First-principles data

monoclinic As3Cu2P (space group No. 7) was studied in r²SCAN (remark: without LO-TO splitting), where its maximum zone-center phonon frequency (no LO-TO splitting) equals 390 cm^-1.

Within r²SCAN+rVV10, rhombohedral Bi2SSeTe (space group No. 160) (remark: without LO-TO splitting) is found to have a maximum zone-center phonon frequency (no LO-TO splitting) of 226 cm^-1.

Within r²SCAN, monoclinic B3Na3O9Sm2 (space group No. 8) (remark: without LO-TO splitting) is found to have a maximum zone-center phonon frequency (no LO-TO splitting) of 1359 cm^-1.

Within r²SCAN, rhombohedral F6Rb3Tl (space group No. 148) (remark: without LO-TO splitting) is found to have a maximum zone-center phonon frequency (no LO-TO splitting) of 454 cm^-1.

Within r²SCAN+rVV10, Ba5Zr5Ge2S19 (space group C2/m) (remark: without LO-TO splitting) is found to have a maximum zone-center phonon frequency (no LO-TO splitting) of 441 cm^-1.

orthorhombic Cs2S3Ti (space group No. 63) was studied in r²SCAN+rVV10 (remark: without LO-TO splitting), where its maximum zone-center phonon frequency (no LO-TO splitting) equals 456 cm^-1.

Within r²SCAN+rVV10, monoclinic P2Se6Zn2 (space group No. 12) (remark: without LO-TO splitting) is found to have a maximum zone-center phonon frequency (no LO-TO splitting) of 483 cm^-1.

Within r²SCAN+rVV10, α-MgO4S (remark: without LO-TO splitting) is found to have a maximum zone-center phonon frequency (no LO-TO splitting) of 1278 cm^-1. Measurements on MgO4S (Pnma) find a highest zone-centre phonon of 1256 cm⁻¹ (powder, Raman spectroscopy).

LuBO3 (space group Cmcm) was studied in r²SCAN (remark: without LO-TO splitting), where its maximum zone-center phonon frequency (no LO-TO splitting) equals 1357 cm^-1.

orthorhombic N2ThZn (space group No. 36) was studied in r²SCAN+rVV10 (remark: without LO-TO splitting), where its maximum zone-center phonon frequency (no LO-TO splitting) equals 677 cm^-1.

hexagonal CFO3RbSr (space group No. 187) was studied in r²SCAN (remark: without LO-TO splitting), where its maximum zone-center phonon frequency (no LO-TO splitting) equals 1445 cm^-1.

Within r²SCAN+rVV10, Bi2Se3 (space group C2/m) (remark: without LO-TO splitting) is found to have a maximum zone-center phonon frequency (no LO-TO splitting) of 191 cm^-1. In the lab, Bi2Se3 (R-3m) shows a highest zone-centre phonon of 180 cm⁻¹ (bulk A1g(2) mode, cooled in He-flow cryostat, Raman scattering).

Within r²SCAN+rVV10, AgSb2Se3Cl (space group P21/m) (remark: without LO-TO splitting) is found to have a maximum zone-center phonon frequency (no LO-TO splitting) of 233 cm^-1.

Within r²SCAN, monoclinic FLuO3Zr (space group No. 4) (remark: without LO-TO splitting) is found to have a maximum zone-center phonon frequency (no LO-TO splitting) of 697 cm^-1.

Within r²SCAN+rVV10, tetragonal C2CaN2S2 (space group No. 137) (remark: without LO-TO splitting) is found to have a maximum zone-center phonon frequency (no LO-TO splitting) of 2112 cm^-1.

monoclinic BrClLiO2 (space group No. 12) was studied in r²SCAN+D4 (remark: without LO-TO splitting), where its maximum zone-center phonon frequency (no LO-TO splitting) equals 887 cm^-1.